DFT results

Calculations on monoclinic magnesium metaborate (No. 15) with r²SCAN+rVV10 yield an atomic volume of 8 A^3/atom.

Calculations on monoclinic Cd4Hg2S3Se3 (No. 8) with r2SCAN yield an atomic volume of 27 A^3/atom.

Calculations on cubic TaNi5 (No. 216) (-1.2% uniaxial deformation along [111]) with PET-MAD-S 1.6 (machine-learned potential) yield an atomic volume of 11 A^3/atom.

In experiments on SiO2 (P3221) at ambient pressure, the volume is 12.54 Å³/atom (diffraction). Calculations on pyrite-type silicon dioxide (pressure: 3 GPa) with non-SCC DFTB (tight binding) yield an atomic volume of 7 A^3/atom.

Calculations on monoclinic InAl3N3Sb (No. 6) with r2SCAN yield an atomic volume of 16 A^3/atom.

With PBEsol, we obtain for trigonal In3Ga2AlAs6 (No. 156) an atomic volume of 25 A^3/atom.

With r²SCAN+rVV10, we obtain for orthorhombic Nb2PtNi (No. 65) an atomic volume of 15 A^3/atom.

Calculations on orthorhombic Ta6Te3S (No. 38) (-3% uniaxial deformation along [010]) with rVV10 yield an atomic volume of 22 A^3/atom.

Calculations on tetragonal ZnGa2SnN4 (No. 121) with r2SCAN yield an atomic volume of 12 A^3/atom.

With rMS-RPBEl, we obtain for orthorhombic GeSi2 (No. 74) (pressure: 2 GPa) an atomic volume of 21 A^3/atom.

With HSE06, we obtain for trigonal FrK2F3 (No. 164) (+2.4% uniaxial deformation along [0001]) an atomic volume of 23 A^3/atom.

With HSE06, we obtain for trigonal KAlBiH (No. 156) an atomic volume of 27 A^3/atom.

With r2SCAN, we obtain for Mg2CdZn2Se5 (R3m) an atomic volume of 25 A^3/atom.

Calculations on tetragonal ZrZnGa2 (No. 123) with PBEsol yield an atomic volume of 16 A^3/atom.

With rVV10, we obtain for tetragonal MgPtPd2 (No. 123) an atomic volume of 16 A^3/atom.

With PBEsol, we obtain for KRbI2O6 (Pm) an atomic volume of 18 A^3/atom.

With mBEEF, we obtain for LaSc2NS2 (P-3m1) an atomic volume of 18 A^3/atom.

Calculations on CuAgBi2O4 (C2/m) with PBEsol0 yield an atomic volume of 17 A^3/atom.

Calculations on trigonal Sn2Ge9C (No. 156) with N12 yield an atomic volume of 23 A^3/atom.

Calculations on tetragonal Ir2CdGa (No. 123) with HSE06 yield an atomic volume of 15 A^3/atom.

With r²SCAN+D3(BJ), we obtain for 2H-tin(IV) sulfide (+0.8% isotropic strain within the (10-10) plane) an atomic volume of 23 A^3/atom.

With PBEsol, we obtain for monoclinic Cd2HgZnTe4 (No. 8) an atomic volume of 33 A^3/atom.

Calculations on LuTaSe4 (P2/c) with rev-vdW-DF2 yield an atomic volume of 24 A^3/atom.

Calculations on tetragonal CdSiN2 (No. 122) (pressure: 6 GPa) with r2SCAN yield an atomic volume of 11 A^3/atom.